DFT results

As measured, unstrained SiC (R3m) has a volume of 10.33 Å³/atom (diffraction). According to GFN1-xTB (tight binding), 4H-SiC (space group P63mc, #186) (-0.5% biaxial strain in the (10-10) plane) has an average volume per atom of 11.2 Å³ per atom.
According to DFT-r2SCAN, Hg4SeTe3 (space group R-3m) has an average volume per atom of 27.1 Å³ per atom.
According to DFT-PBEsol, TaVC2 (space group Pmmn, #59) has an average volume per atom of 10.0 Å³ per atom.
According to DFT-PBEsol, Ca2BeSbBi (space group Cmc21, #36) has an average volume per atom of 26.3 Å³ per atom.